HSEsol run on Ti₂Rh₂BiAs (P-4m2) (remark: without LO-TO splitting) finished: top optical phonon = 301 cm-1
r²SCAN run on ordered PbSi₁.₅Ge₀.₅C₂ (I-4m2), lattice fixed to that of Sn₂Si₃C₄Ge (remark: without LO-TO splitting) finished: top optical phonon = 710 cm-1
r2SCAN+D3(BJ) run on Ti2TaS5Se (P3m1), at 1.5 GPa finished: lowest optical phonon at the zone centre (negative if imaginary) = 32.54 cm⁻¹
PBEsol run on LiClF (I4/mmm) finished: calculated smallest direct gap = 1.433 eV
r²SCAN run on La2MnCoSi6 (Amm2), -0.75% biaxial strain in the (001) plane finished: lowest optical phonon at the zone centre (negative if imaginary) = 104.0 cm⁻¹
r2SCAN+D3(BJ)-ATM run on BeMg₂ZnTe₄ (P-42m) (remark: doubtful) finished: mean electron mass = 0.22 m_e
rVV10 run on Zr₂SnS₂Se₄ (P3m1) finished: elastic constant C33 = 40.28 GPa, elastic constant C44 = 9.60 GPa, Poisson's ratio (Hill average) = 0.257
PBEsol run on CaScSeS (R3m) finished: volume = 20.6 Å³/atom
HSE06 run on Mn₂CoGe (F-43m), ε_biax = -3% in the (001) plane, all other strains zero (remark: doubtful: the run may have ended in a false, metastable or unconverged electronic or spin state) finished: net moment = 2.25 μB/atom; vs experiment: unstrained Mn2CoGe (F-43m): saturation moment per atom = 0.7475 μB (polycrystal, 5 K, SQUID)
OFR2 run on YRuIr (Imma) finished: density of states within about 0.2 eV of the Fermi level = 0.949 states/eV per atom
PBEsol run on LaPtNiGa (R3m) finished: bulk modulus = 99 GPa
BLYP run on Rb2SeCl4Br2 (I4/mmm) finished: volume = 35.0 Å³/atom